Simulation summary

rhombohedral zinc cyanamide (space group No. 166), -0.8% isotropic strain within the (11-20) plane by B3LYP => calculated minimum direct energy gap 5.143 eV
triclinic Sb4Te4SeS3 (space group No. 1) by PET-OMAD-S+D3(BJ) (machine-learned potential) => atomic volume 25.6 Å^3/atom
monoclinic ScAlN2 (space group No. 12) by HSE => calculated minimum direct energy gap 2.876 eV
hexagonal WVN2 (space group No. 174) by GGA-PBEsol => atomic volume 9.2 Å^3/atom
triclinic PbGeSi (space group No. 2) by LAK => N(E) within ~0.4 eV of E_F 0.087 states/eV per atom
Ba4SeTe3 (space group Pmmm), -2.4% biaxial strain in the (001) plane, other dimensions held by r2SCAN+D4 => low-frequency dielectric constant 11.4
monoclinic Zr2TiNiSi4 (space group No. 6) by DFT-LDA (remark: doubtful: it includes the strain energy of another functional's geometry) => ΔE_f -0.71 eV atom⁻¹
hexagonal CsCaCO3F (space group No. 187) by GGA-PBEsol => atomic volume 15.9 Å^3/atom [lab value: CsCaCO3F (P-62m): volume 16.19 Å³/atom (293 K, diffraction)]
triclinic BiTeH (space group No. 2) by r2SCAN+rVV10 => Hill shear modulus 12.07 GPa, Hill-averaged Young's modulus 30.22 GPa, Poisson's ratio (Voigt–Reuss–Hill average) 0.252
tetragonal B2PN (space group No. 115) by MACE-MPA-0 (machine-learned potential) (remark: doubtful: it relaxed to a cell whose proportions differ from the given one's by over 8%) => C44 133.7 GPa, Poisson's ratio (Voigt–Reuss–Hill average) 0.272, estimated Vickers hardness (empirical correlation) 13.51 GPa, aggregate compressional wave velocity V_P 9.544 km s⁻¹, polycrystalline shear wave velocity 5.339 km s⁻¹, Debye temperature (elastic) 856.7 K
rhombohedral PtPbF6 (space group No. 148) by r2SCAN+rVV10 => atomic volume 15.0 Å^3/atom
orthorhombic Hf2ZrRh6Ga3 (space group No. 71) by HSE => N(E) within ~0.4 eV of E_F 0.221 states/eV per atom, mixing energy relative to HfRh2Ga and ZrRh2Ga in the I4/mmm structure -0.108 meV atom⁻¹
orthorhombic In2S2Se (space group No. 71), lattice parameters set to Sc2S2Se values by HSE => calculated minimum direct energy gap 1.563 eV
cubic magnesium hexafluorosilicate (space group No. 225) by r2SCAN+rVV10+SOC => atomic volume 12.1 Å^3/atom
tetragonal GaAl4P5 (space group No. 82) by GFN1-xTB (tight binding) => bulk modulus B 64 GPa
NiFe3 (space group Pmmm) by r²SCAN => magnetic moment per atom 2.32 μB per atom